DFT results

Crystal	Space group	System	Method	Remark	Result	measured
DyFe6Ga6	Immm, no. 71	-	DFT (PBE)	-	length of lattice vector a 5.026 Å; b-axis length 8.506 Å; lattice constant c 8.654 Å	-
Sc5AlN6	C2/m, no. 12	(001)-plane biaxial strain: -1%	SevenNet-0 (machine-learned potential)	-	E_strain 2.662 meV atom⁻¹; ⟨σ∥⟩ (tension positive) -3.945 GPa	-
GeMoCSn	Pmm2, no. 25	-	LAK	doubtful: it includes the strain energy of another functional's geometry	heat of formation 0.71 eV/atom	-
ordered SnGe1.5Si0.5N4	Cm, no. 8	(001)-plane biaxial strain: +1%	DFT (PBEsol)	-	first-shell N bond distance (max.) 2.140 Å; strain component in the direction normal to (001) -0.410 %	-
CrO	P42/mmc, no. 131	(001)-plane biaxial strain: +0.8%	r2SCAN meta-GGA	-	length of lattice vector a 2.961 Å; lattice constant c 5.344 Å; D_calc 4.820 g/cc; ⟨dNN⟩ 1.994 Å; distance from chromium to the closest atom in its first coordination shell 1.994 Å; first-shell Cr bond distance (max.) 1.994 Å	-
HfZrS4	P2/m	-2% biaxial strain in the (100) plane	WC	-	hole effective mass (harmonic mean over directions) 0.600 mₑ	-
V2RhPd2Sn	P-3m1, no. 164	-	DFT (PBE)	-	atomic volume 15.8 Å³/atom	-
ZrS2	-	2D sheet	CHGNet 0.3.0 (machine-learned potential)	without LO-TO splitting	highest-frequency Γ mode without LO–TO splitting 301 cm^-1	-
C14 ZrOs2	-	-	r2SCAN meta-GGA	-	atomic volume 16.7 Å³/atom	volume = 16.57 Å³/atom (diffraction)
ordered Sn0.5Ge0.5	F-43m, no. 216	-	GFN1-xTB (tight binding)	-	transverse acoustic velocity vT in polycrystalline form 2.021 km/s; Debye characteristic temperature from elastic data 221.8 K	-
MgCuZn4O6	P3m1, no. 156	-	CHGNet 0.3.0 (machine-learned potential)	-	atomic volume 12.3 Å³/atom	-
ordered In0.75Al0.25P	P3m1, no. 156	-	DFT (PBEsol)	-	calculated band gap 1.04 eV	In0.75Al0.25P (alloy, P63mc): band gap = 2.05 eV (nanostructure, 300 K, cathodoluminescence)
Ni2PCl	P3m1	on the lattice of Mn2PCl	DFT (PBEsol)	-	⟨dNN⟩ 2.230 Å; mean distance between the nickel site and the 4 closest atoms 2.311 Å	-
tetragonal ZrO2	-	(001)-plane biaxial strain: -0.5%	DFT (PBEsol)	-	length of lattice vector a 3.569 Å; lattice constant c 5.188 Å; D_calc 6.193 g/cc; ⟨dNN⟩ 2.072 Å; distance from oxygen to the closest atom in its first coordination shell 2.072 Å; first-shell O bond distance (max.) 2.072 Å	unstrained ZrO2 (tetragonal, P42/nmc): a = 5.11 Å (face-centred fluorite-type cell), density = 6.1 g/cm³ (theoretical density)
Pb2OBr2	Cmmm, no. 65	-	HSE06@PBE	-	calculated lowest direct bandgap 2.288 eV	-
ordered In0.75Al0.25P0.75As0.25	P3m1, no. 156	-0.75% [0001] uniaxial strain	HSE06 hybrid DFT	-	calculated lowest direct bandgap 1.486 eV	-
Li2TaSbO6	R3, no. 146	-	DFT (PBE)	-	calculated band gap 3.36 eV	-
La3ReO8	Cmcm	-	PW91	doubtful: it includes the strain energy of another functional's geometry	heat of formation -3.04 eV/atom	-
ordered CdS0.25Se0.25Te0.5	Pm, no. 6	-	PET-OMat-S (machine-learned potential)	doubtful: it includes the strain energy of another functional's geometry	heat of formation -0.36 eV/atom	-
Ba2LaNbS6	C2/m, no. 12	+1.6% biaxial strain in (001), no Poisson relaxation	WC	-	hole effective mass (harmonic mean over directions) 1.289 mₑ	-
TiNbSi2	Cmmm, no. 65	(001)-plane biaxial strain: +1.2%	DFT (PBE)	-	density of states N(E) averaged over approximately EF ± 0.2 eV 0.518 states/eV per atom; E_strain 2.627 meV atom⁻¹; ⟨σ∥⟩ (tension positive) 2.246 GPa	-
Na3AlSiSe	Ima2, no. 46	-	DFT (PBEsol)	-	heat of formation -0.39 eV/atom	-
ordered LaTa0.5Nb0.5O4	P2, no. 3	+1% [001] uniaxial strain	r2SCAN meta-GGA	-	atomic volume 13.8 Å³/atom	-
Sn3PbS2Se2	-	2D sheet, under an in-plane biaxial strain of +0.75%	optB88-vdW	doubtful	ionisation energy 4.63 eV	-